[hybrid DFT (HSE06)] trigonal Ag3AlGa2S6 (silver aluminum gallium sulfide) (P31c, trigonal), +2.4% uniaxial strain along [11-20]: calculated band gap = 2.02 eV
[hybrid DFT (HSE06)] V2GaC (P63/mmc), -1% uniaxial strain along [1-100]: calculated band gap = 0.00 eV
[hybrid DFT (HSE06)] tetragonal Sr2ZrO2S2 (I4/mmm, tetragonal): calculated band gap = 3.54 eV
[N12-SX] 1T-tin diselenide (P-3m1, trigonal), +1.5% biaxial strain in the (10-10) plane: calculated band gap = 1.36 eV [lab value: unstrained SnSe2 (P-3m1): band gap = 1.0 eV]
[HSE06+D3(BJ)] 1T-titanium ditelluride, +1% uniaxial strain along [11-20], other dimensions held: calculated band gap = 0.00 eV [lab value: unstrained TiTe2 (P-3m1): band gap = 0 eV (metallic, no gap)]
[hybrid DFT (HSE06)] monoclinic PbCd2ZnSe4 (lead cadmium zinc selenide) (Cm, monoclinic): calculated band gap = 0.96 eV
[DD-RSH-CAM] hexagonal WSe2 (tungsten diselenide) (P-6m2, hexagonal), +5.4% shear strain between [11-20] and [1-100]: calculated band gap = 1.61 eV [lab value: unstrained WSe2 (2H, P63/mmc): band gap = 1.2 eV (bulk, indirect)]
[GW (G0W0 from r²SCAN)] triclinic Ag4In4Se5S3 (P1, triclinic): calculated band gap = 0.96 eV
[hybrid DFT (HSE06)] orthorhombic TiRu6Si5 (titanium ruthenium silicide) (Cmmm, orthorhombic): calculated band gap = 0.00 eV
[mTASK] monoclinic Sb3AsS6 (P21/m, monoclinic): calculated band gap = 0.74 eV
[hybrid DFT (HSE06)] Cs6OSe2 (P-3m1): calculated band gap = 2.75 eV
[DFT (r2SCAN)] purple plague (AuAl2) (Fm-3m), -1% uniaxial strain along [110]: calculated band gap = 0.00 eV [lab value: unstrained AuAl2 (Fm-3m): band gap = 0 eV (a metal, no gap)]
[DFT (LDA)] tetragonal intermetallic FeNiCu2 (P4mm, tetragonal): calculated band gap = 0.00 eV
[hybrid DFT (HSE06)] trigonal Ta2WSi2C5 (P3m1, trigonal): calculated band gap = 0.00 eV
[HSEsol+SOC] tetragonal ordered Hf0.2Zr0.8Zn (P4/mmm, tetragonal), +1.6% uniaxial strain along [100]: calculated band gap = 0.00 eV
[mBEEF] monoclinic Bi2AlS4Cl (C2/m, monoclinic), at 1.5 GPa: calculated band gap = 2.30 eV